Calculated properties

Q: What does MACE-MPA-0 (machine-learned potential) give for K2NaBP2 (C2/m)?
A: The volume is 26.8 Å³/atom.
Experiment gives K2NaBP2 (C2/m) a volume of 27.16 Å³/atom (diffraction).

Task: estimate the SevenNet-0+D3(BJ) (machine-learned potential) result for Te2O3F2 (P-1).
Answer: volume 13.5 Å³/atom

Task: estimate the PBEsol result for CrPt₇ (P1̄, No. 2).
Answer: volume 14.7 Å³/atom

Task: estimate the SevenNet-0 (machine-learned potential) result for MnCo₄ (I4/m, No. 87).
Answer: volume 10.9 Å³/atom

Q: What does r2SCAN give for Ru₃RhCo₅ (Fmm2, No. 42)?
A: The volume is 12.3 Å³/atom.

Q: What does PBEsol give for Sc₆Ag₅AuAl₆ (P3, No. 143)?
A: The volume is 18.2 Å³/atom.

Task: estimate the HSE12s result for NbW₂Pt₂Si₆ (Cm, No. 8).
Answer: volume 14.3 Å³/atom

Q: What does r2SCAN give for rock-salt SrS?
A: The volume is 27.6 Å³/atom.
Measurements on SrS (Fm-3m) find a volume of 27.14 Å³/atom (diffraction).

Q: What does SevenNet-l3i5 (machine-learned potential) give for VCo₃Ni₃ (P6₃/m, No. 176)?
A: The volume is 10.8 Å³/atom.

Q: What does r2SCAN give for WS₂O (Cmme, No. 67)?
A: The volume is 23.9 Å³/atom.

Q: What does optB88-vdW give for Li₂O (Fm3̄m, No. 225)?
A: The volume is 8.5 Å³/atom.
In experiments on it, the volume is 8.18 Å³/atom (diffraction).

Q: What does PET-OMat-S (machine-learned potential) give for CuFeCoGe₂ (Pmma, No. 51)?
A: The volume is 13.0 Å³/atom.

Task: estimate the r2SCAN result for Ni2CuAl4 (Amm2).
Answer: volume 13.1 Å³/atom

Q: What does PBEsol give for CuGa2PSeS (C2221)?
A: The volume is 19.9 Å³/atom.

Task: estimate the r2SCAN result for Ti3W4 (Fmm2).
Answer: volume 16.2 Å³/atom

Q: What does MACE-MPA-0 (machine-learned potential) give for Co₂Ir₃Al₅ (C2/m, No. 12)?
A: The volume is 13.0 Å³/atom.

Q: What does SevenNet-l3i5+D3(BJ) (machine-learned potential) give for In₃AlSb₄ (Fmm2, No. 42)?
A: The volume is 33.4 Å³/atom.

Q: What does PBEsol give for SiO₂ (P2₁/c, No. 14)?
A: The volume is 14.8 Å³/atom.
Experiment gives SiO2 (P3221) a volume of 12.56 Å³/atom (298 K, diffraction).

Q: What does PET-OMat-S (machine-learned potential) give for Cs₂RbCrF₆ (Fm3̄m, No. 225)?
A: The volume is 20.5 Å³/atom.

Q: What does PBEsol give for L12 Ni₃Ge (Pm3̄m, No. 221)?
A: The volume is 10.9 Å³/atom.

Q: What does LDA give for HgS (Cmc2₁, No. 36)?
A: The volume is 24.8 Å³/atom.
As measured, HgS (F-43m) has a volume of 25.05 Å³/atom (diffraction).

Q: What does PBEsol give for RbGeH₃ (P2₁/m, No. 11)?
A: The volume is 17.9 Å³/atom.

Task: estimate the SevenNet-l3i5+D3(BJ) (machine-learned potential) result for In₂Se₂S₃ (C2/m, No. 12).
Answer: volume 25.1 Å³/atom

Task: estimate the PBEsol result for CuInSn₂ (P4/mmm, No. 123).
Answer: volume 22.1 Å³/atom